First-principles data

CaMnCl₄ in P2/m by HSE => largest spin moment on one atom 4.582 μB
C₁₄H₁₂CoN₂O₁₀ in P-1, P = 4 GPa by LDA => largest spin moment on one atom 1.663 μB
C10H14N4NiO10 in P-1, at 2 GPa by r2SCAN+rVV10 => largest spin moment on one atom 1.670 μB
Ba₅V₅O₁₄ in P-3m1 by vdW-DF2 => largest spin moment on one atom 1.756 μB
Na2FeGeS4 in C2, spins up-up-down by r²SCAN => largest spin moment on one atom 3.250 μB, energy relative to the parallel start 3.309 meV per Fe atom
Cr₃GaTiSe₈ in R3m, uud spin arrangement by r²SCAN => largest spin moment on one atom 3.032 μB, energy relative to the parallel start 42.16 meV per Cr atom
Co₃Pd in P6₃/mmc, alternating spin-up and spin-down (0001) planes by r²SCAN => largest spin moment on one atom 1.855 μB
Ba4CuO5 in I4/m, on the lattice of Ca4CuO5 by GGA-PBEsol => largest spin moment on one atom 0.580 μB
SrCuCrS3 in Cmcm, spins parallel by GGA-PBEsol => largest spin moment on one atom 2.862 μB
Cs₃MnO₄ in I-42m, in the Cs₃ReO₄ lattice by PBEsol+SOC => largest spin moment on one atom 1.575 μB, largest orbital moment on one atom, in size 0.034 μB
CsReF₆ in R-3m by r²SCAN => largest spin moment on one atom 1.681 μB
AlB2-type MnB2 in P6/mmm, +3.38% shear strain between [1-100] and [0001] by HISS (remark: doubtful: the result may have an error that comes from the set-up or the analysis) => largest spin moment on one atom 3.633 μB [experiment: unstrained MnB2 (P6/mmm): ordered moment 2.6 μB (powder, for Mn, neutron diffraction)]